Calculated properties

| Crystal | System | Functional | Cell volume per atom [A^3/atom] | measured |
|---|---|---|---|---|
| hcp Y | (0001)-plane biaxial strain: +1.2% | DFT (PBE) | 33.5 | unstrained Y (P63/mmc): volume = 33.01 Å³/atom (diffraction) |